- W5Ge2B in I4/mcm: r2SCAN meta-GGA volume 14 Å³/atom
- lithium metavanadate in C2: r2SCAN+U theoretical least direct gap 3.29 eV [measured: LiVO3 (C2/c): band gap 3.1 eV (powder, 295 K, diffuse reflectance)]
- mercury monoxide in Pccn: r2SCAN+rVV10 volume 17 Å³/atom [measured: HgO (Imm2): volume 16.13 Å³/atom (diffraction)]
- AlRhS₃ in R3c: r2SCAN meta-GGA density 4.47 g/cm³, energy above competing phases 28 meV/atom, cohesive energy 4.49 eV/atom
- YRuSi in P4/nmm: r2SCAN meta-GGA formation energy -0.9 eV/atom
- BeH₂P₂O₅ in I2₁3: r2SCAN+rVV10 magnetic moment 0.0 μB/atom
- Na₂SrCo(PO₄)₂ in P2₁/c: r2SCAN+U density 3.89 g/cm³, energy above competing phases -10 meV/atom
- KNa₂LiBe₂F₈ in P3̄m1: QSGW with the vertex band gap by QSGW with the vertex 14.20 eV, least direct gap by QSGW with the vertex 14.21 eV